Simulation summary

Task: estimate the GGA-PBEsol result for SrHfO2 (space group R3m) (remark: doubtful).
Answer: m_h* (harmonic average over directions) 1.485 m₀

Q: What does GGA-PBEsol give for Cd4HgS5 (space group Imm2) (+1% equibiaxial strain in (001))?
A: The average volume per atom is 24.9 Å^3/atom.

Q: What does r²SCAN+rVV10 give for SnGe7Se8 (space group Cm) (remark: doubtful)?
A: The m_h* (harmonic average over directions) is 1.176 m₀.

Task: estimate the MACE-MPA-0 (machine-learned potential) result for MgCdSn2O4 (space group Pm).
Answer: average volume per atom 17.0 Å^3/atom

Q: What does rSCAN give for In2Ga (space group P-62m)?
A: The average volume per atom is 23.8 Å^3/atom.

Task: estimate the vdW-DF2 result for rock-salt HfC (space group Fm-3m) (+3.38% shear strain between [001] and [110]).
Answer: theoretical energy gap 0.00 eV

Q: What does GGA-PBE give for Hf2ZrMoN4 (space group P3m1) (at 7.5 GPa)?
A: The mean density of states in a window of roughly ±0.2 eV centred on E_F is 0.381 states/eV per atom.

Task: estimate the GGA-PBE result for Hf3NiSi4 (space group Pm) (+2.25% equibiaxial strain in (010)).
Answer: mean density of states in a window of roughly ±0.2 eV centred on E_F 0.512 states/eV per atom

Q: What does GGA-PBE give for GaAlN2 (space group Pmn2_1)?
A: The a-axis length is 3.172 Å, the unit cell dimension b is 5.495 Å, the length of lattice vector c is 5.137 Å, the crystallographic density D_x is 4.625 g/cm³, the average nearest-neighbor distance is 1.916 Å and the shortest Ga–X distance (X any atom) is 1.955 Å.

Q: What does GGA-PBE give for violarite (FeNi2S4) (-1.5% equibiaxial strain in (110))?
A: The mean density of states in a window of roughly ±0.4 eV centred on E_F is 0.531 states/eV per atom.

Task: estimate the GGA-PBEsol result for WC-type HfN (at 5 GPa) (remark: doubtful).
Answer: average Fermi velocity 3.559 10⁵ m/s

Q: What does GGA-PBEsol give for stannite Cu2MnSnSe4 (space group I-42m) (+5.4% shear strain between [001] and [100])?
A: The net magnetization is 0.59 μB per atom.

Q: What does LDA give for MgZn2S3 (space group Imm2)?
A: The m_h* (harmonic average over directions) is 0.438 m₀.

Q: What does MACE-MPA-0 (machine-learned potential) give for ZrSb2 (space group Fddd)?
A: The average volume per atom is 23.0 Å^3/atom.
Experiment gives ZrSb2 (Pnnm) a volume of 24.13 Å³/atom (diffraction).

Q: What does GGA-PBE give for SrRuO3 (space group Imma)?
A: The mean density of states in a window of roughly ±0.4 eV centred on E_F is 0.471 states/eV per atom, the spin polarization ratio near the Fermi energy is -35.83 % and the maximum atom-resolved spin moment is 1.068 Bohr magnetons.
In experiments on SrRuO3 (Pnma), the ordered moment is 1.4 μB (for Ru, neutron powder diffraction).

Q: What does LDA give for a sheet of Cr3Se4 (+1% uniaxial strain along a shortest lattice vector)?
A: The net magnetization is 1.43 μB per atom.